Simulation summary

trigonal LiPt2B [P-3m1] by HSE (remark: without LO-TO splitting) -> maximum zone-center phonon frequency (no LO-TO splitting) 476 cm⁻¹
PbSc2RuO6 [R3] by GGA-PBEsol -> magnetic moment per atom 0.20 Bohr magnetons per atom
Rb2TlKH4 [Cmmm] by r2SCAN+D3(BJ)-ATM+SOC -> harmonic mean of the directional hole effective masses 1.074 mₑ
rock-salt GaTe [Fm-3m] by HSE -> cell volume per atom 25.0 A^3/atom [experiment: GaTe (C2/m): volume 29.94 Å³/atom (diffraction)]
tetragonal Co2CaGe2 [I4/mmm] by LAK -> formation energy per atom -0.22 eV/atom
orthorhombic InTlS [Cmcm] by r²SCAN -> cell volume per atom 28.5 A^3/atom
rhombohedral Bi3SbSe2Te4 [R3m] by rVV10 -> minimum optical phonon frequency ω_min at the Γ point (imaginary modes negative) 18.59 cm⁻¹
tetragonal SrSnO3 [I4/mcm] by PBEsol+U+D3(BJ)-ATM -> cell volume per atom 13.0 A^3/atom [experiment: SrSnO3 (Pnma): volume 13.13 Å³/atom (diffraction)]
monoclinic ZnMnSr2O2S2 [Cm] by r2SCANh -> magnetic moment per atom 0.00 Bohr magnetons per atom
cubic TaSnK2O6 [Fm-3m] by GGA-PBEsol (remark: without LO-TO splitting) -> maximum zone-center phonon frequency (no LO-TO splitting) 837 cm⁻¹
orthorhombic ScMgNO [Pmma] by HSE -> formation energy per atom -2.30 eV/atom
orthorhombic ordered Mo0.25W0.75N [Amm2] by vdW-DF-cx (remark: doubtful: it includes the strain energy of another functional's geometry) -> formation energy per atom -0.58 eV/atom
tetragonal Au2RhSc [P4/mmm] by AM05 -> minimum optical phonon frequency ω_min at the Γ point (imaginary modes negative) 100.8 cm⁻¹
trigonal AlSrNaF6 [P312] by MS-PBEl -> formation energy per atom -3.46 eV/atom
LaIr [P63/mmc] by MACE-MPA-0 (machine-learned potential) -> cell volume per atom 25.7 A^3/atom
monoclinic Sb4O2S2TeSe [Cm] by rVV10 (remark: doubtful) -> average electron effective mass 0.27 mₑ